DFT results

SnGeS4 in P2/m, sheet, 1 layer by HSE06@PBE → theoretical E_g (direct) 1.893 eV
monoclinic ordered GeS₀.₅Se₀.₅ in Cm, no. 8, (010) facet, 5.8 Å slab by HSEsol → theoretical E_g (direct) 1.151 eV [measured: bulk GeS0.5Se0.5 (alloy, Pnma): smallest direct gap 1.38 eV (polarised absorption and photoreflectance)]